DFT results

At the PBE+D3(BJ) level, BiScSe₂Te (R3m) shows a bulk modulus of 36 GPa. According to PET-OMAD-S+D3(BJ) (machine-learned potential), InGa3TeSe3 (P3m1) has a bulk modulus of 36 GPa. According to PET-OMAD-S (machine-learned potential), Sn₂GePb (Pm) has a bulk modulus of 40 GPa. According to GGA-PBE, GeSi2 (P3m1) has a bulk modulus of 79 GPa. At the PET-MAD-S 1.6 (machine-learned potential) level, TaNbMo₃ (Cm) shows a bulk modulus of 169 GPa. According to SevenNet-0 (machine-learned potential), WMoSi₄ (P2) has a bulk modulus of 205 GPa. According to PET-OMat-S (machine-learned potential), GeSi13 (R3m) has a bulk modulus of 85 GPa. At the RPBE level, Cu₂InAlO₄ (P3̄m1) shows a bulk modulus of 127 GPa. According to GGA-PBEsol, LiInS₂ (P3m1) has a bulk modulus of 37 GPa. At the GGA-PBEsol level, face-centered cubic Pd shows a bulk modulus of 205 GPa. When it is measured, the bulk modulus is 187 GPa (fcc). According to SevenNet-l3i5 (machine-learned potential), MgCdSnGeO₆ (R3) has a bulk modulus of 135 GPa. According to GGA-PBEsol, hcp Al (P6₃/mmc) (started as hcp) has a bulk modulus of 79 GPa. Experiment gives Al (Fm-3m) a bulk modulus of 70 GPa. According to GGA-PBE, KAuSeO₆ (P312) has a bulk modulus of 53 GPa. According to GGA-PBE, Ga3PAs2 (I-4m2) has a bulk modulus of 66 GPa. According to PBE+D3(BJ), B1 LiCl has a bulk modulus of 40 GPa. In experiments on it, the bulk modulus is 29.7 GPa (NaCl structure, 298 K, adiabatic). At the MACE-MPA-0 (machine-learned potential) level, Hf₂CoPd₃Si₄ (C222) shows a bulk modulus of 182 GPa. At the GFN1-xTB (tight binding) level, In₃Al₂P₅ (Imm2) shows a bulk modulus of 69 GPa. At the rev-vdW-DF2 level, HfSiC₂ (P6̄m2) shows a bulk modulus of 153 GPa. At the SevenNet-l3i5+D3(BJ) (machine-learned potential) level, Au3AsSe3 (R3c) shows a bulk modulus of 38 GPa. According to MACE-MPA-0 (machine-learned potential), CdGeSi2O7 (C2) has a bulk modulus of 158 GPa. At the SevenNet-0 (machine-learned potential) level, PdNi₃SiGe₃ (Pm) shows a bulk modulus of 139 GPa. According to MACE-MPA-0 (machine-learned potential), LuSi₂TaO₈ (I4̄m2) has a bulk modulus of 208 GPa. At the CHGNet 0.3.0 (machine-learned potential) level, B2 AuZn (Pm3̄m) shows a bulk modulus of 102 GPa. As measured, AuZn (Pm-3m) has a bulk modulus of 131.5 GPa (single crystal, from measured elastic constants). At the PET-OMat-S (machine-learned potential) level, RuCuTi₂ (P4/mmm) shows a bulk modulus of 158 GPa.